First-principles data

HfRhGe (hafnium rhodium germanide) (P-62m, no. 189) by GGA-PBEsol → unit-cell parameter a 6.550 angstrom, length of lattice vector c 3.890 angstrom, mass per unit volume 12.20 g/cm3, average nearest-neighbor distance 2.597 angstrom, mean Ge–neighbor distance (9 nearest neighbors) 2.655 angstrom [measured: a = 6.591, c = 3.882 Å (X-ray powder diffraction)]
Na2O (Fm-3m) by GGA-PBEsol → unit-cell parameter a 5.529 angstrom, mass per unit volume 2.435 g/cm3, average nearest-neighbor distance 2.394 angstrom, mean Na–neighbor distance (4 nearest neighbors) 2.394 angstrom [measured: a = 5.55 Å (295 K), density = 2.39 g/cm³ (298 K)]
IrCo2CuAl4 (R-3m), Ag substituting for Cu, 1 in 4 by GGA-PBEsol → unit-cell parameter a 4.128 angstrom, length of lattice vector c 20.24 angstrom, average distance from the dopant site to its 8 nearest neighbors 2.590 angstrom, per-atom volume change ΔV/V_0 1.413 %
trigonal Te (P3121) by GGA-PBEsol → unit-cell parameter a 4.297 angstrom, length of lattice vector c 5.949 angstrom, mass per unit volume 6.683 g/cm3, average nearest-neighbor distance 2.903 angstrom, shortest interatomic distance 2.903 angstrom [measured: a = 4.457, c = 5.929 Å (hexagonal (A8), 293 K), density = 6.25 g/cm³ (hexagonal chains, 298 K)]
InGa2P3 (Imm2) by GGA-PBEsol → unit-cell parameter a 3.939 angstrom, cell parameter along the b axis 11.83 angstrom, length of lattice vector c 5.592 angstrom, mass per unit volume 4.425 g/cm3, average nearest-neighbor distance 2.381 angstrom, shortest interatomic distance 2.353 angstrom
selenium (Pbam, no. 55) by GGA-PBE → unit-cell parameter a 4.506 angstrom, cell parameter along the b axis 8.558 angstrom, length of lattice vector c 2.738 angstrom
Sn5Ge4Si (Cm), Sb substituting for Sn (site 3 of 5), 1 in 15 by GGA-PBEsol → unit-cell parameter a 7.482 angstrom, cell parameter along the b axis 4.316 angstrom, length of lattice vector c 17.85 angstrom, average distance from the dopant site to its 4 nearest neighbors 2.818 angstrom, per-atom volume change ΔV/V_0 0.739 %
cerium tritelluride (Cmcm, no. 63) by PBE+D3(BJ) → unit-cell parameter a 4.351 angstrom, cell parameter along the b axis 24.97 angstrom, length of lattice vector c 4.359 angstrom, mass per unit volume 7.335 g/cm3, average nearest-neighbor distance 3.145 angstrom, mean spacing of neighbouring layers 12.48 angstrom [measured: b = 26.02 Å (single crystal, X-ray diffraction, on the paper's own axes)]
Pb3S2Se (P-3m1, no. 164) by GGA-PBEsol → unit-cell parameter a 4.221 angstrom, length of lattice vector c 10.33 angstrom, mass per unit volume 7.965 g/cm3, average nearest-neighbor distance 2.971 angstrom, shortest interatomic distance 2.957 angstrom
gamma-MoC (P-6m2) by GGA-PBE → unit-cell parameter a 2.915 angstrom, length of lattice vector c 2.826 angstrom, mass per unit volume 8.620 g/cm3, average nearest-neighbor distance 2.198 angstrom, shortest interatomic distance 2.198 angstrom [measured: a = 2.898, c = 2.809 Å (WC type, 298 K), density = 8.774 g/cm³ (WC type, 298 K, theoretical, from lattice constants)]
WMoS4 (tungsten molybdenum sulfide) (Pmmn, no. 59) by PBE+D3(BJ) → unit-cell parameter a 3.152 angstrom, cell parameter along the b axis 12.10 angstrom, length of lattice vector c 5.459 angstrom, mass per unit volume 6.510 g/cm3, average nearest-neighbor distance 2.402 angstrom, mean spacing of neighbouring layers 6.050 angstrom
AlGaO3 (aluminum gallium oxide) (P6_3/mmc, no. 194) by GGA-PBE → unit-cell parameter a 3.130 angstrom, length of lattice vector c 11.92 angstrom, mass per unit volume 4.753 g/cm3, average nearest-neighbor distance 1.940 angstrom, mean Al–neighbor distance (6 nearest neighbors) 2.029 angstrom
Cd2STe (P3m1), Al substituting for Cd (next to 1 S and 3 Te), 5.56% Al by GGA-PBEsol → unit-cell parameter a 4.345 angstrom, length of lattice vector c 7.089 angstrom, average distance from the dopant site to its 4 nearest neighbors 2.534 angstrom, per-atom volume change ΔV/V_0 -0.160 %
Si5C2Ge3 (C2, no. 5), tin dopant on a germanium site (site 1 of 2), site fraction 1/9 by GGA-PBE → unit-cell parameter a 11.45 angstrom, cell parameter along the b axis 5.191 angstrom, length of lattice vector c 8.102 angstrom, average distance from the dopant site to its 2 nearest neighbors 2.226 angstrom, per-atom volume change ΔV/V_0 1.720 %
TaNb2N3 (Amm2), S substituting for N (next to 2 Nb and 4 Ta), 16.7% S by GGA-PBEsol → unit-cell parameter a 2.923 angstrom, cell parameter along the b axis 2.989 angstrom, length of lattice vector c 15.70 angstrom, average distance from the dopant site to its 6 nearest neighbors 2.344 angstrom, per-atom volume change ΔV/V_0 7.359 %
Ga5AlAs6 (gallium aluminum arsenide) (P3m1, no. 156), zinc dopant on a gallium site (site 3 of 5), site fraction 1/20 by GGA-PBEsol → unit-cell parameter a 4.020 angstrom, length of lattice vector c 19.68 angstrom, average distance from the dopant site to its 4 nearest neighbors 2.424 angstrom, per-atom volume change ΔV/V_0 -0.233 %